compound; space group; system; measured; method; remark; ω_max(Γ) [cm⁻¹]
Pb2SeTe; R-3m; -1% biaxial strain in the (0001) plane; -; GFN1-xTB (tight binding); without LO-TO splitting; 170
YPO4; I4_1/amd; on the lattice of YAsO4; unstrained YPO4 (I41/amd): highest zone-centre phonon = 1056 cm⁻¹ (295 K, micro-Raman); DFT (PBE); without LO-TO splitting; 934